Relaxed structures from a DFT study of Ir on Si's site in Si2CN4 (Aea2)

They can include metastable forms and reference structures, such as a clean host or a free molecule. Learned potentials proposed many of the starting structures, and made any amorphous part.

A periodic cell (C24IrN96Si47, charge -1), relaxed in r2SCAN with forces of up to 0.11 eV/Å left:
168
Lattice="0 -13.9259 0 0 0 -14.5487 10.9346 -6.963 -7.2743" pbc="T T T"
N 10.794 -8.281 -21.54
N 10.241 -17.255 -21.069
Si 7.648 -18.119 -19.403
Si 10.433 -16.873 -19.436
Si 8.758 -9.836 -19.416
N 10.771 -15.215 -19.172
N 8.427 -8.195 -19.193
C 8.171 -7.015 -19.182
N 7.887 -5.844 -19.108
N 8.899 -17.193 -18.657
N 10.265 -10.218 -18.66
N 7.518 -10.755 -18.641
Si 8.74 -16.768 -17.006
Si 7.68 -11.109 -16.967
Si 10.425 -9.806 -16.997
Si 4.951 -9.734 -16.967
Si 5.956 -4.077 -16.979
N 8.374 -15.129 -16.779
C 8.198 -13.936 -16.766
N 10.794 -8.175 -16.777
N 8.015 -12.744 -16.695
N 5.277 -8.09 -16.698
C 5.399 -6.889 -16.72
N 5.509 -5.686 -16.682
N 7.488 -17.692 -16.244
N 10.245 -17.12 -16.229
N 4.774 -16.962 -16.238
N 6.182 -10.69 -16.22
N 3.47 -10.18 -16.219
N 8.915 -10.153 -16.228
Ir 0.575 -11.567 -14.73
Si 7.637 -18.054 -14.575
Si 10.389 -16.738 -14.562
Si 8.75 -9.765 -14.56
Si 2.228 -4.146 -14.572
Si 4.916 -16.679 -14.539
Si 6.011 -11.05 -14.543
Si 3.262 -9.806 -14.539
C 2.769 -6.967 -14.405
N 2.709 -5.759 -14.423
N 10.724 -15.095 -14.32
C 5.438 -13.866 -14.285
C 10.913 -13.905 -14.311
N 5.62 -12.675 -14.292
N 2.845 -8.168 -14.341
N 8.366 -8.139 -14.319
C 8.172 -6.949 -14.342
N 7.971 -5.761 -14.308
N 5.252 -15.056 -14.22
N 6.134 -17.665 -13.815
N 8.871 -17.112 -13.832
N 2.183 -10.862 -13.762
N 7.537 -10.728 -13.799
N 4.818 -10.059 -13.798
N 10.263 -10.101 -13.798
N 0.695 -3.914 -13.811
N 3.408 -3.152 -13.796
C 0.061 -0.219 -13.767
N 0.258 -13.046 -13.306
Si 8.688 -16.712 -12.171
Si 2.235 -11.169 -12.097
Si 7.686 -11.079 -12.12
Si 4.938 -9.753 -12.111
Si 10.409 -9.728 -12.122
Si 0.546 -4.248 -12.128
Si 5.979 -4.118 -12.14
Si 3.236 -2.817 -12.116
N 8.194 -15.104 -12
C 10.893 -20.817 -11.876
C 8.141 -13.902 -11.939
N 10.775 -8.093 -11.872
C 0.015 -7.063 -11.889
C 5.452 -6.937 -11.879
N 5.585 -5.739 -11.892
N 2.807 -15.139 -11.827
C 2.76 -13.933 -11.768
N 8.075 -12.7 -11.831
N 5.317 -8.132 -11.802
N 0.188 -5.864 -11.811
N 2.734 -12.735 -11.632
N 7.501 -17.706 -11.394
N 10.217 -16.977 -11.429
N 6.168 -10.725 -11.377
N 3.432 -10.125 -11.362
N 8.899 -10.104 -11.369
N 2.055 -3.842 -11.377
N 4.768 -3.151 -11.384
N 0.728 -10.79 -11.34
Si 7.653 -18.073 -9.715
Si 4.929 -16.734 -9.708
Si 10.311 -16.568 -9.744
Si 0.547 -11.13 -9.682
Si 6.002 -11.104 -9.707
Si 3.269 -9.787 -9.692
Si 8.731 -9.788 -9.68
Si 2.212 -4.161 -9.694
N 10.282 -14.872 -9.6
C 5.457 -13.92 -9.469
C 10.8 -13.788 -9.525
N 5.615 -12.726 -9.456
C 8.174 -6.977 -9.458
N 8.006 -5.783 -9.46
C 0.021 -0.017 -9.464
N 5.298 -15.114 -9.42
N 0.181 -12.753 -9.352
N 2.898 -8.162 -9.399
N 8.334 -8.17 -9.4
C 2.747 -6.968 -9.426
N 2.6 -5.772 -9.381
N 6.132 -17.72 -8.966
N 8.866 -17.127 -8.964
N 3.414 -3.164 -8.956
N 7.516 -10.774 -8.949
N 2.055 -10.749 -8.925
N 10.24 -10.164 -8.947
N 4.791 -10.136 -8.946
N 0.701 -3.795 -8.941
Si 8.773 -16.833 -7.265
Si 7.657 -11.185 -7.279
Si 10.412 -9.865 -7.256
Si 4.953 -9.777 -7.274
Si 0.539 -4.129 -7.26
Si 5.979 -4.141 -7.285
Si 3.261 -2.792 -7.284
Si 2.204 -11.079 -7.248
N 7.946 -12.829 -7.05
N 8.396 -15.198 -6.96
N 2.885 -15.092 -7.032
C 8.179 -14.017 -7.034
C 2.728 -13.897 -7.024
N 5.342 -8.157 -6.997
C 5.445 -6.956 -7.046
N 0.162 -5.75 -6.967
N 5.54 -5.755 -7.035
N 2.568 -12.704 -6.949
N 7.494 -17.765 -6.533
N 6.155 -10.761 -6.523
N 0.686 -10.706 -6.512
N 8.897 -10.263 -6.522
N 3.433 -10.106 -6.52
N 2.056 -3.762 -6.517
N 4.776 -3.145 -6.534
Si 4.945 -16.691 -4.865
Si 5.996 -11.072 -4.84
Si 0.51 -11.036 -4.827
Si 3.272 -9.744 -4.846
Si 2.224 -4.086 -4.834
N 5.352 -15.073 -4.616
C 5.456 -13.873 -4.604
N 2.848 -8.118 -4.577
C 2.743 -6.913 -4.598
N 2.637 -5.709 -4.562
N 0.069 -12.653 -4.548
N 5.552 -12.673 -4.524
N 6.135 -17.68 -4.11
N 2.083 -10.774 -4.127
N 4.803 -10.061 -4.105
N 0.703 -3.726 -4.102
N 3.414 -3.056 -4.1
Si 2.122 -10.962 -2.406
Si 0.568 -4.086 -2.425
Si 3.253 -2.656 -2.425
N 2.862 -14.909 -2.183
N 0.369 -5.732 -2.133
C 2.468 -13.782 -2.012
N 2.049 -12.637 -1.811
N 0.717 -10.317 -1.793
N 2.055 -3.637 -1.669

A periodic cell (C24IrN96Si47, charge +1), relaxed in r2SCAN with forces of up to 0.11 eV/Å left:
168
Lattice="0 -13.9259 0 0 0 -14.5487 10.9346 -6.963 -7.2743" pbc="T T T"
N 10.875 -8.365 -21.574
C 10.699 -7.191 -21.617
N 10.189 -17.011 -21.041
Si 7.652 -18.094 -19.382
Si 8.745 -9.809 -19.408
Si 10.395 -16.733 -19.336
N 8.376 -8.172 -19.226
C 8.202 -6.979 -19.183
N 10.787 -15.131 -19.054
N 8.038 -5.788 -19.094
N 7.52 -10.757 -18.653
N 10.27 -10.143 -18.67
N 8.87 -17.115 -18.641
Si 8.716 -16.75 -16.962
Si 7.681 -11.112 -16.976
Si 4.957 -9.768 -16.992
Si 10.419 -9.79 -16.984
Si 5.978 -4.132 -16.967
N 8.343 -15.127 -16.694
C 8.189 -13.932 -16.728
N 8.034 -12.738 -16.703
N 10.789 -8.166 -16.726
N 5.269 -8.139 -16.699
C 5.425 -6.942 -16.723
N 5.57 -5.747 -16.683
N 7.499 -17.72 -16.227
N 10.24 -17.108 -16.229
N 6.17 -10.728 -16.232
N 3.459 -10.193 -16.241
N 8.905 -10.148 -16.236
N 4.786 -3.118 -16.225
Si 7.658 -18.078 -14.554
Si 10.396 -16.742 -14.552
Ir 0.386 -11.345 -14.591
Si 6.005 -11.087 -14.556
Si 3.277 -9.783 -14.583
Si 8.743 -9.778 -14.561
Si 2.258 -4.156 -14.561
Si 4.946 -16.717 -14.54
N 2.822 -8.175 -14.373
C 2.779 -6.968 -14.405
N 2.739 -5.765 -14.392
N 5.31 -15.095 -14.259
N 10.771 -15.12 -14.284
C 5.46 -13.9 -14.306
C 10.933 -13.926 -14.311
N 5.599 -12.704 -14.292
N 8.36 -8.159 -14.291
C 8.194 -6.965 -14.317
N 8.026 -5.773 -14.28
N 6.147 -17.707 -13.802
N 8.877 -17.107 -13.814
N 2.087 -10.767 -13.799
N 7.52 -10.742 -13.808
N 4.781 -10.113 -13.808
N 10.258 -10.135 -13.808
N 0.717 -3.935 -13.796
N 3.423 -3.146 -13.795
Si 8.704 -16.74 -12.147
Si 2.2 -11.109 -12.108
Si 7.673 -11.105 -12.134
Si 4.929 -9.772 -12.124
Si 10.414 -9.776 -12.135
Si 0.558 -4.183 -12.096
Si 5.99 -4.143 -12.128
Si 3.276 -2.817 -12.113
N 8.285 -15.129 -11.879
C 2.72 -13.935 -11.883
C 8.167 -13.929 -11.9
N 2.544 -12.742 -11.88
N 8.048 -12.729 -11.858
C 5.441 -6.954 -11.889
C 10.915 -6.951 -11.867
N 5.589 -5.759 -11.868
N 2.877 -15.127 -11.836
N 5.287 -8.149 -11.847
N 10.786 -8.15 -11.849
C 0.008 -6.974 -11.798
N 0.163 -5.783 -11.749
N 7.515 -17.735 -11.383
N 10.237 -17.059 -11.398
N 0.675 -10.77 -11.378
N 6.153 -10.746 -11.389
N 3.416 -10.143 -11.372
N 8.897 -10.14 -11.384
N 2.069 -3.802 -11.373
N 4.792 -3.159 -11.373
Si 7.647 -18.126 -9.714
Si 4.946 -16.742 -9.695
Si 10.317 -16.656 -9.738
Si 0.524 -11.121 -9.69
Si 5.987 -11.107 -9.714
Si 3.257 -9.782 -9.693
Si 8.749 -9.819 -9.704
Si 2.219 -4.15 -9.691
C 5.476 -13.928 -9.465
C 10.918 -13.896 -9.47
C 8.232 -7.01 -9.451
N 7.971 -5.836 -9.475
C 0.004 -0.009 -9.464
N 5.334 -15.124 -9.417
N 10.461 -15.012 -9.432
N 0.153 -12.739 -9.42
N 5.62 -12.732 -9.448
N 2.881 -8.162 -9.424
N 8.51 -8.182 -9.359
C 2.74 -6.965 -9.45
N 2.598 -5.769 -9.415
N 7.501 -10.745 -8.96
N 10.24 -10.286 -8.956
N 4.774 -10.143 -8.956
N 0.697 -3.794 -8.956
N 3.427 -3.167 -8.956
N 6.153 -17.728 -8.948
N 8.886 -17.189 -8.939
N 2.038 -10.755 -8.95
Si 8.649 -16.752 -7.292
Si 2.195 -11.111 -7.272
Si 7.638 -11.128 -7.292
Si 10.412 -10.006 -7.286
Si 4.925 -9.788 -7.281
Si 5.977 -4.165 -7.274
Si 0.541 -4.148 -7.277
Si 3.272 -2.81 -7.282
N 8.237 -15.151 -7.053
C 8.123 -13.951 -7.08
N 8.005 -12.757 -7.05
N 10.432 -19.913 -7.019
N 2.894 -15.119 -6.999
C 2.732 -13.925 -7.027
N 2.569 -12.731 -6.99
N 5.306 -8.17 -7.004
C 5.447 -6.974 -7.033
N 0.159 -5.769 -7.001
N 5.588 -5.778 -6.997
N 7.5 -17.759 -6.517
N 6.146 -10.754 -6.531
N 0.68 -10.748 -6.523
N 8.901 -10.224 -6.528
N 3.41 -10.134 -6.529
N 2.061 -3.786 -6.534
N 4.784 -3.169 -6.526
Si 4.946 -16.73 -4.855
Si 5.999 -11.101 -4.853
Si 3.264 -9.771 -4.857
Si 2.226 -4.135 -4.861
Si 0.517 -11.104 -4.849
N 5.341 -15.112 -4.586
C 5.475 -13.915 -4.606
N 5.606 -12.716 -4.561
N 2.842 -8.16 -4.564
C 2.736 -6.956 -4.605
N 2.622 -5.756 -4.583
N 0.108 -12.714 -4.541
N 6.14 -17.718 -4.096
N 2.064 -10.788 -4.116
N 4.79 -10.113 -4.117
N 0.706 -3.782 -4.113
N 3.422 -3.135 -4.105
Si 2.207 -11.087 -2.437
Si 0.597 -4.161 -2.449
Si 3.283 -2.753 -2.436
N 2.939 -15.013 -2.214
N 0.433 -5.818 -2.17
C 2.591 -13.871 -2.098
N 2.207 -12.721 -1.92
N 0.735 -10.502 -1.742
N 2.059 -3.688 -1.663

A periodic cell (C24IrN96Si47, charge -3), relaxed in r2SCAN:
168
Lattice="0 -13.9259 0 0 0 -14.5487 10.9346 -6.963 -7.2743" pbc="T T T"
C 10.83 -6.918 -21.627
N 10.19 -16.703 -21.05
Si 7.655 -18.064 -19.384
Si 10.348 -16.649 -19.419
Si 8.769 -9.719 -19.437
N 8.417 -8.11 -19.092
C 8.154 -6.931 -19.115
C 10.879 -13.891 -18.974
N 7.82 -5.779 -18.994
N 10.617 -15.052 -18.793
N 7.547 -10.706 -18.679
N 10.264 -10.117 -18.661
N 8.863 -17.13 -18.604
Si 8.708 -16.751 -16.956
Si 7.699 -11.095 -17.01
Si 4.94 -9.8 -16.988
Si 10.418 -9.754 -16.992
Si 5.983 -4.145 -16.968
C 10.927 -20.855 -16.76
N 8.095 -12.726 -16.776
C 5.466 -6.971 -16.756
N 8.28 -15.13 -16.651
C 8.19 -13.93 -16.745
N 5.341 -8.169 -16.743
N 10.79 -8.131 -16.708
N 5.591 -5.771 -16.708
N 6.183 -10.759 -16.253
N 3.44 -10.168 -16.26
N 7.492 -17.72 -16.196
N 10.222 -17.096 -16.195
N 8.907 -10.13 -16.233
N 4.762 -3.193 -16.213
Si 6.002 -11.109 -14.574
Si 3.216 -9.86 -14.575
Si 8.738 -9.79 -14.556
Si 7.654 -18.072 -14.526
Si 4.919 -16.76 -14.542
Si 10.389 -16.755 -14.526
Ir 0.305 -11.968 -14.472
Si 2.192 -4.183 -14.539
N 0.212 -1.204 -14.479
N 5.326 -15.136 -14.287
N 10.752 -15.118 -14.265
C 5.48 -13.941 -14.331
C 10.923 -13.927 -14.314
N 5.657 -12.748 -14.316
N 2.935 -8.185 -14.332
N 8.357 -8.165 -14.283
C 2.761 -6.996 -14.324
C 8.195 -6.97 -14.304
N 2.615 -5.794 -14.256
N 8.034 -5.777 -14.264
N 2.091 -10.848 -13.858
N 6.138 -17.729 -13.782
N 8.877 -17.112 -13.771
N 7.526 -10.767 -13.817
N 4.803 -10.131 -13.842
N 10.251 -10.145 -13.801
N 0.675 -3.832 -13.813
N 3.411 -3.19 -13.797
Si 2.091 -11.129 -12.223
Si 4.896 -9.823 -12.158
Si 8.746 -16.769 -12.081
Si 7.666 -11.115 -12.134
Si 10.409 -9.804 -12.115
Si 5.989 -4.167 -12.107
Si 0.533 -4.142 -12.14
Si 3.262 -2.793 -12.13
C 8.206 -13.938 -11.884
N 8.04 -12.743 -11.868
N 5.275 -8.187 -11.86
N 10.791 -8.184 -11.851
C 5.445 -6.994 -11.891
N 5.617 -5.798 -11.862
N 2.974 -15.093 -11.846
N 8.371 -15.13 -11.849
C 2.683 -13.916 -11.841
N 0.207 -5.751 -11.794
N 2.42 -12.748 -11.736
N 7.499 -17.719 -11.359
N 6.147 -10.763 -11.397
N 0.661 -10.635 -11.37
N 3.395 -10.2 -11.409
N 8.884 -10.148 -11.388
N 2.044 -3.753 -11.376
N 4.77 -3.199 -11.367
N 10.247 -17.147 -11.35
Si 3.249 -9.805 -9.753
Si 7.677 -18.069 -9.672
Si 4.934 -16.751 -9.698
Si 0.51 -11.056 -9.732
Si 6.002 -11.102 -9.715
Si 8.757 -9.792 -9.701
Si 2.202 -4.14 -9.715
Si 10.46 -16.884 -9.614
N 5.278 -15.114 -9.457
C 5.458 -13.924 -9.475
N 0.13 -12.696 -9.46
N 2.901 -8.159 -9.492
C 2.731 -6.967 -9.506
C 8.202 -6.974 -9.469
N 2.568 -5.771 -9.455
N 7.972 -5.794 -9.478
N 10.849 -15.217 -9.45
N 5.633 -12.731 -9.434
N 8.399 -8.165 -9.437
N 2.025 -10.724 -8.953
N 7.511 -10.736 -8.969
N 10.246 -10.204 -8.963
N 4.77 -10.141 -8.979
N 0.692 -3.77 -8.954
N 6.15 -17.699 -8.935
N 8.884 -17.116 -8.941
N 3.42 -3.185 -8.945
Si 8.732 -16.669 -7.259
N 7.999 -15.085 -7.271
Si 2.193 -11.09 -7.286
Si 7.721 -11.068 -7.285
Si 4.941 -9.769 -7.307
Si 10.491 -9.67 -7.305
Si 0.532 -4.141 -7.284
Si 6.006 -4.115 -7.252
Si 3.258 -2.817 -7.273
C 8.059 -13.889 -7.15
C 2.717 -13.92 -7.062
N 5.293 -8.135 -7.056
C 5.448 -6.938 -7.063
N 2.86 -15.118 -7.029
N 2.574 -12.724 -7.042
N 8.101 -12.683 -6.984
N 0.16 -5.77 -7.029
N 5.582 -5.741 -7.016
N 9.829 -20.1 -6.643
N 6.179 -10.712 -6.556
N 8.919 -10.059 -6.561
N 7.501 -17.685 -6.5
N 0.688 -10.742 -6.514
N 3.434 -10.141 -6.547
N 2.041 -3.787 -6.523
N 4.766 -3.152 -6.512
Si 6.04 -11.077 -4.883
Si 3.283 -9.804 -4.861
Si 4.912 -16.719 -4.832
Si 0.55 -11.111 -4.825
Si 2.198 -4.157 -4.845
N 5.22 -15.075 -4.581
C 5.466 -13.896 -4.636
N 0.215 -12.765 -4.646
N 5.708 -12.716 -4.631
N 2.932 -8.165 -4.615
C 2.763 -6.974 -4.64
N 2.601 -5.779 -4.616
C 0.035 -0.027 -4.628
N 6.132 -17.66 -4.08
N 2.078 -10.762 -4.128
N 4.809 -10.139 -4.126
N 0.675 -3.838 -4.104
N 3.398 -3.18 -4.092
N 2.833 -12.768 -2.39
Si 2.215 -11.177 -2.427
Si 0.518 -4.22 -2.416
Si 3.234 -2.844 -2.404
C 2.823 -13.962 -2.259
C 0.038 -7.059 -2.198
N 0.164 -5.851 -2.187
N 2.865 -15.163 -2.117
N 0.71 -10.951 -1.752
N 2.043 -3.856 -1.68

A periodic cell (C24IrN96Si47, charge -2, atomic moments summing to 0.8 μB), relaxed in r2SCAN:
168
Lattice="0 -13.9259 0 0 0 -14.5487 10.9346 -6.963 -7.2743" pbc="T T T"
C 10.661 -6.886 -21.555
N 10.212 -17.022 -21.063
Si 7.641 -18.084 -19.381
Si 10.378 -16.753 -19.432
Si 8.756 -9.739 -19.426
C 10.876 -13.924 -19.124
N 8.408 -8.121 -19.117
C 8.123 -6.949 -19.099
N 10.676 -15.107 -19.038
N 7.789 -5.797 -18.975
N 7.539 -10.726 -18.675
N 10.258 -10.124 -18.661
N 8.88 -17.161 -18.619
Si 8.728 -16.762 -16.97
Si 7.687 -11.101 -17.001
Si 4.95 -9.772 -16.992
Si 10.412 -9.771 -16.989
Si 5.985 -4.126 -16.966
C 8.207 -13.931 -16.763
N 8.063 -12.732 -16.751
N 8.347 -15.127 -16.712
N 10.79 -8.151 -16.697
N 5.354 -8.147 -16.739
C 5.473 -6.947 -16.745
N 5.592 -5.748 -16.688
N 6.173 -10.747 -16.251
N 3.444 -10.133 -16.265
N 7.497 -17.701 -16.201
N 10.24 -17.109 -16.207
N 8.899 -10.137 -16.236
N 4.763 -3.171 -16.216
Si 5.996 -11.096 -14.572
Si 3.224 -9.834 -14.58
Si 8.734 -9.782 -14.561
Si 7.659 -18.062 -14.532
Si 10.4 -16.758 -14.535
Si 4.92 -16.744 -14.542
Ir 0.364 -11.894 -14.485
Si 2.188 -4.165 -14.547
N 0.067 -1.136 -14.457
N 5.302 -15.118 -14.277
N 10.767 -15.125 -14.275
C 5.462 -13.922 -14.322
C 10.926 -13.932 -14.315
N 5.636 -12.73 -14.306
N 2.886 -8.18 -14.31
N 8.361 -8.156 -14.291
C 2.717 -6.989 -14.316
C 8.196 -6.961 -14.314
N 2.561 -5.789 -14.259
N 8.032 -5.768 -14.276
N 2.107 -10.863 -13.859
N 6.144 -17.709 -13.79
N 8.888 -17.111 -13.779
N 7.519 -10.753 -13.818
N 4.795 -10.111 -13.838
N 10.246 -10.144 -13.807
N 0.678 -3.776 -13.812
N 3.412 -3.191 -13.798
Si 2.149 -11.138 -12.201
Si 4.912 -9.8 -12.154
Si 8.746 -16.756 -12.093
Si 7.669 -11.106 -12.139
Si 10.409 -9.796 -12.125
Si 0.517 -4.151 -12.147
Si 5.991 -4.149 -12.116
Si 3.248 -2.825 -12.125
N 8.371 -15.121 -11.854
C 8.207 -13.928 -11.89
N 8.041 -12.733 -11.874
N 5.281 -8.167 -11.858
N 10.803 -8.178 -11.866
C 5.45 -6.974 -11.892
N 0.129 -5.764 -11.858
N 5.618 -5.779 -11.865
N 2.884 -15.138 -11.829
C 2.687 -13.944 -11.848
N 2.497 -12.759 -11.777
N 7.501 -17.708 -11.366
N 10.252 -17.127 -11.354
N 6.152 -10.751 -11.398
N 0.689 -10.699 -11.368
N 3.409 -10.187 -11.406
N 8.886 -10.139 -11.392
N 2.039 -3.81 -11.384
N 4.768 -3.187 -11.371
Si 7.665 -18.071 -9.686
Si 4.925 -16.749 -9.698
Si 0.529 -11.09 -9.719
Si 6.006 -11.105 -9.72
Si 3.258 -9.811 -9.741
Si 8.748 -9.788 -9.708
Si 2.195 -4.162 -9.711
Si 10.446 -16.848 -9.63
C -0.001 -13.916 -9.472
C 5.453 -13.925 -9.478
N 5.629 -12.733 -9.455
N 2.887 -8.176 -9.477
C 2.724 -6.983 -9.486
C 8.181 -6.976 -9.477
N 7.969 -5.792 -9.48
N 10.805 -15.186 -9.421
N 5.273 -15.116 -9.442
N 0.143 -12.72 -9.449
N 8.371 -8.167 -9.439
N 2.561 -5.787 -9.429
N 2.042 -10.749 -8.951
N 7.518 -10.749 -8.97
N 10.249 -10.169 -8.965
N 4.779 -10.145 -8.977
N 0.685 -3.788 -8.958
N 3.409 -3.193 -8.952
N 6.144 -17.701 -8.941
N 8.882 -17.133 -8.944
Si 8.744 -16.76 -7.256
Si 2.2 -11.103 -7.28
Si 7.712 -11.089 -7.289
Si 4.944 -9.78 -7.304
Si 10.456 -9.666 -7.304
Si 0.525 -4.148 -7.284
Si 5.988 -4.13 -7.262
Si 3.249 -2.824 -7.279
N 8.229 -15.121 -7.109
C 2.717 -13.929 -7.054
C 8.162 -13.92 -7.082
C 5.439 -6.951 -7.067
N 2.86 -15.126 -7.03
N 2.574 -12.733 -7.022
N 8.076 -12.711 -7.004
N 5.294 -8.148 -7.048
N 0.15 -5.774 -7.021
N 5.566 -5.754 -7.031
N 9.8 -19.959 -6.576
N 6.179 -10.726 -6.553
N 8.909 -10.08 -6.554
N 7.483 -17.713 -6.503
N 0.693 -10.748 -6.516
N 3.435 -10.146 -6.545
N 2.034 -3.791 -6.527
N 4.759 -3.161 -6.52
Si 6.025 -11.077 -4.876
Si 3.282 -9.792 -4.866
Si 4.912 -16.718 -4.843
Si 0.546 -11.109 -4.828
Si 2.197 -4.152 -4.849
N 5.248 -15.079 -4.603
C 5.45 -13.891 -4.638
N 0.188 -12.752 -4.616
N 5.648 -12.703 -4.616
N 2.907 -8.161 -4.617
C 2.751 -6.968 -4.637
N 2.599 -5.772 -4.604
C 0.027 -0.018 -4.625
N 6.131 -17.654 -4.081
N 2.08 -10.762 -4.129
N 4.808 -10.114 -4.128
N 0.676 -3.826 -4.107
N 3.399 -3.171 -4.099
Si 2.226 -11.135 -2.434
Si 0.517 -4.196 -2.421
Si 3.24 -2.829 -2.414
N 2.765 -12.741 -2.279
C 2.802 -13.941 -2.227
C 0.015 -7.029 -2.18
N 0.157 -5.825 -2.17
N 2.87 -15.144 -2.134
N 0.725 -10.883 -1.736
N 2.042 -3.831 -1.684

A periodic cell (C24IrN96Si47, atomic moments summing to 0.8 μB), relaxed in r2SCAN with forces of up to 0.11 eV/Å left:
168
Lattice="0 -13.9259 0 0 0 -14.5487 10.9346 -6.963 -7.2743" pbc="T T T"
N 10.881 -8.347 -21.565
C 10.554 -7.189 -21.55
N 10.19 -17.096 -21.041
Si 7.641 -18.114 -19.373
Si 10.386 -16.778 -19.378
Si 8.757 -9.818 -19.415
N 8.412 -8.176 -19.239
C 8.172 -6.995 -19.162
N 10.722 -15.147 -19.088
C 10.928 -13.963 -19.096
N 7.924 -5.822 -19.03
N 7.524 -10.753 -18.655
N 10.271 -10.175 -18.661
N 8.87 -17.154 -18.63
Si 8.72 -16.759 -16.965
Si 7.687 -11.106 -16.977
Si 10.428 -9.799 -16.985
Si 4.971 -9.744 -16.995
Si 5.96 -4.103 -16.954
N 8.357 -15.126 -16.715
C 8.192 -13.932 -16.738
N 8.022 -12.738 -16.703
N 10.794 -8.171 -16.742
N 5.303 -8.11 -16.731
C 5.424 -6.909 -16.723
N 5.531 -5.709 -16.654
N 7.489 -17.709 -16.218
N 10.239 -17.12 -16.22
N 6.187 -10.7 -16.23
N 3.485 -10.177 -16.242
N 8.915 -10.153 -16.23
N 4.775 -3.068 -16.22
Ir 0.429 -11.462 -14.623
Si 6.01 -11.059 -14.556
Si 3.289 -9.757 -14.579
Si 8.754 -9.78 -14.555
Si 2.257 -4.127 -14.556
Si 7.646 -18.074 -14.549
Si 10.392 -16.751 -14.546
Si 4.936 -16.683 -14.528
N 2.905 -8.122 -14.402
C 2.832 -6.921 -14.408
N 2.777 -5.716 -14.367
N 10.752 -15.12 -14.287
C 5.464 -13.874 -14.297
C 10.927 -13.928 -14.308
N 5.592 -12.677 -14.308
N 8.371 -8.157 -14.3
C 8.186 -6.966 -14.321
N 7.997 -5.777 -14.283
N 5.33 -15.07 -14.227
N 6.139 -17.682 -13.799
N 8.876 -17.119 -13.807
N 2.106 -10.705 -13.807
N 7.535 -10.749 -13.805
N 4.811 -10.071 -13.807
N 10.265 -10.136 -13.797
N 0.717 -3.932 -13.796
N 3.415 -3.107 -13.785
Si 8.708 -16.745 -12.14
Si 2.194 -11.085 -12.145
Si 7.68 -11.103 -12.128
Si 4.937 -9.763 -12.12
Si 10.416 -9.775 -12.12
Si 0.563 -4.205 -12.104
Si 5.984 -4.134 -12.127
Si 3.265 -2.793 -12.1
C 10.92 -20.873 -11.864
N 8.266 -15.128 -11.918
C 2.707 -13.92 -11.868
C 8.166 -13.928 -11.909
N 2.526 -12.731 -11.905
C 5.444 -6.949 -11.872
N 5.58 -5.752 -11.876
N 2.877 -15.112 -11.769
N 8.062 -12.726 -11.845
N 5.303 -8.145 -11.803
N 10.796 -8.148 -11.848
N 0.192 -5.811 -11.757
N 7.507 -17.728 -11.38
N 10.236 -17.05 -11.387
N 0.69 -10.752 -11.364
N 6.161 -10.742 -11.388
N 3.428 -10.151 -11.369
N 8.898 -10.135 -11.373
N 2.07 -3.803 -11.367
N 4.787 -3.152 -11.363
Si 7.645 -18.122 -9.711
Si 4.946 -16.745 -9.684
Si 10.319 -16.645 -9.711
Si 0.532 -11.117 -9.693
Si 5.988 -11.112 -9.717
Si 3.261 -9.791 -9.695
Si 8.747 -9.824 -9.688
Si 2.222 -4.154 -9.689
N 10.394 -14.972 -9.486
C 5.469 -13.933 -9.462
C 10.887 -13.873 -9.475
N 5.601 -12.735 -9.472
C 8.205 -7.016 -9.451
N 7.95 -5.841 -9.491
C 0.012 -0.012 -9.475
N 5.337 -15.129 -9.39
N 0.165 -12.743 -9.42
N 2.889 -8.166 -9.424
N 8.466 -8.192 -9.354
C 2.748 -6.97 -9.45
N 2.608 -5.773 -9.412
N 7.503 -10.775 -8.96
N 4.778 -10.15 -8.951
N 6.144 -17.741 -8.944
N 8.868 -17.184 -8.942
N 2.043 -10.753 -8.939
N 10.241 -10.271 -8.946
N 0.704 -3.798 -8.945
N 3.426 -3.169 -8.945
Si 8.687 -16.811 -7.268
Si 7.649 -11.167 -7.29
Si 2.194 -11.102 -7.262
Si 10.42 -9.965 -7.271
Si 4.938 -9.797 -7.276
Si 5.971 -4.173 -7.267
Si 0.546 -4.149 -7.267
Si 3.27 -2.808 -7.274
C 8.124 -13.999 -7.061
N 7.987 -12.801 -7.052
N 8.247 -15.196 -7.014
N 2.888 -15.113 -7.006
C 2.728 -13.919 -7.028
N 2.566 -12.726 -6.986
N 5.328 -8.181 -6.999
C 5.434 -6.981 -7.035
N 0.164 -5.771 -6.995
N 5.533 -5.781 -7.009
N 10.229 -19.934 -6.917
N 7.486 -17.791 -6.508
N 6.152 -10.774 -6.529
N 0.681 -10.741 -6.51
N 8.899 -10.25 -6.527
N 3.42 -10.134 -6.527
N 2.061 -3.781 -6.523
N 4.781 -3.166 -6.521
Si 4.941 -16.719 -4.851
Si 3.269 -9.768 -4.852
Si 0.521 -11.092 -4.83
Si 6.001 -11.095 -4.847
Si 2.231 -4.125 -4.847
N 5.341 -15.098 -4.599
C 5.465 -13.901 -4.601
N 2.833 -8.153 -4.568
C 2.749 -6.947 -4.605
N 2.661 -5.743 -4.584
N 0.109 -12.71 -4.543
N 5.583 -12.702 -4.536
N 6.132 -17.697 -4.084
N 2.079 -10.793 -4.109
N 4.803 -10.089 -4.122
N 0.704 -3.791 -4.107
N 3.413 -3.1 -4.096
Si 2.184 -11.035 -2.407
Si 0.595 -4.154 -2.433
Si 3.264 -2.705 -2.426
N 2.906 -14.964 -2.188
N 0.438 -5.807 -2.137
C 2.543 -13.828 -2.039
N 2.15 -12.68 -1.84
N 0.74 -10.444 -1.737
N 2.059 -3.665 -1.661
